Simulation summary

gallium(III) sulfide (space group Imm2, No. 44) by PET-MAD-S 1.6 (machine-learned potential) → V/N 21.9 Å³ per atom [observed: Ga2S3 (Cc): volume 21.34 Å³/atom (294 K, diffraction)]
NbTi3Si4 (space group Pmm2, No. 25) by GGA-PBEsol → bulk elastic modulus 155 GPa
Zn2Cd3SSe4 (space group Imm2, No. 44), +1.5% biaxial strain in the (001) plane, other dimensions held by PET-OMAD-S+D3(BJ) (machine-learned potential) → lowest optical phonon frequency at Γ (imaginary shown as negative) 37.29 1/cm
Be4SO3 (space group Amm2), -1% biaxial strain in the (001) plane by GGA-PBEsol → static relative permittivity 9.0
SrBi2O6 (space group P-31m, No. 162) by r²SCAN → bulk elastic modulus 82 GPa
Nb8AsP7 (space group Cmm2, No. 35) by GGA-PBEsol → elastic Debye temperature θD 539.8 K
InGa3PSb2As (space group Pmm2, No. 25) by vdW-DF3-opt1 → energy of mixing ΔE_mix (reference states: InGa3PAs3 and InGa3PSb3, both in space group Pmm2) 28.85 meV per atom
L10 titanium aluminide, -3% uniaxial strain along [001], other dimensions held by DFT-LDA → DOS within ~0.2 eV of EF 0.878 states/eV per atom, average band velocity magnitude at EF 3.756 10⁵ m/s, strain-induced change in total energy 7.214 meV per atom, uniaxial normal stress (compression negative) -5.160 GPa
Sr3Sc4O9 (space group R-3m, No. 166) by SCAN (remark: doubtful: it includes the strain energy of another functional's geometry) → E_f -3.58 eV atom⁻¹
NiAs-type MgTe (space group P63/mmc) by HSE06+BSE → index of refraction n at a wavelength of 589 nm accounting for electron-hole attraction 3.457
Mn2RuSi (space group F-43m, No. 216) by GGA-PBEsol (remark: doubtful) → E_f -0.42 eV atom⁻¹
tetragonal molybdenum dioxide by r²SCAN → DOS within ~0.2 eV of EF 0.205 states/eV per atom, spin polarisation near the Fermi level 100 %, maximum spin magnetic moment on a single atom 1.364 μ_B
chalcostibite copper antimony disulfide (space group Pnma, No. 62), +2.4% uniaxial strain along [100] by PET-OMat-S (machine-learned potential) → strain-induced change in total energy 2.995 meV per atom, uniaxial normal stress (compression negative) 1.893 GPa
antimony pentaselenide (space group C2/c, No. 15) by r²SCAN → V/N 28.5 Å³ per atom
Mg2Zn2S3Se (space group P3m1, No. 156) by HSE → theoretical minimum direct energy gap 3.274 eV
TlBr2I (space group C2/m, No. 12) by rev-vdW-DF2 → lowest optical phonon frequency at Γ (imaginary shown as negative) 14.87 1/cm
CsNaSe (space group P-6m2) by GGA-PBEsol (remark: without LO-TO splitting) → highest-frequency Γ mode without LO–TO splitting 214 1/cm
Cu2ScInW4O16 (space group C2, No. 5) by HSE → mean separation ⟨d⟩ between indium and its 6 closest neighbors 2.158 Å, mean separation ⟨d⟩ between scandium and its 6 closest neighbors 2.120 Å
CsRbLa2O4 (space group P-6m2, No. 187), -1.5% biaxial strain in the (0001) plane by r²SCAN (remark: without LO-TO splitting) → highest-frequency Γ mode without LO–TO splitting 448 1/cm
Cd3In3P3SeS2 (space group Cm, No. 8) by r²SCAN+D3(BJ)-ATM → direction-averaged hole mass mh (harmonic mean) 0.207 m0, maximum phonon frequency at Γ (simulation cell) 352.6 1/cm, energy of mixing ΔE_mix (reference states: CdInPS and CdInPSe, both in space group R3m) -0.156 meV per atom
Fe2Ni2Ga (space group R-3m, No. 166), on the lattice of Fe2Ni2Al by DFT-LDA → magnetic moment per atom 1.22 μ_B/atom
Cu3Ni3Sn2 (space group Fmmm), -3% biaxial strain in the (100) plane by PET-OMat-S (machine-learned potential) → lowest optical phonon frequency at Γ (imaginary shown as negative) 73.84 1/cm
Pb3Si3Ge2 (space group Pmm2, No. 25) by r²SCAN → V/N 27.8 Å³ per atom
YAsTe (space group P4/nmm), at 3 GPa by r²SCAN → lowest optical phonon frequency at Γ (imaginary shown as negative) -40.56 1/cm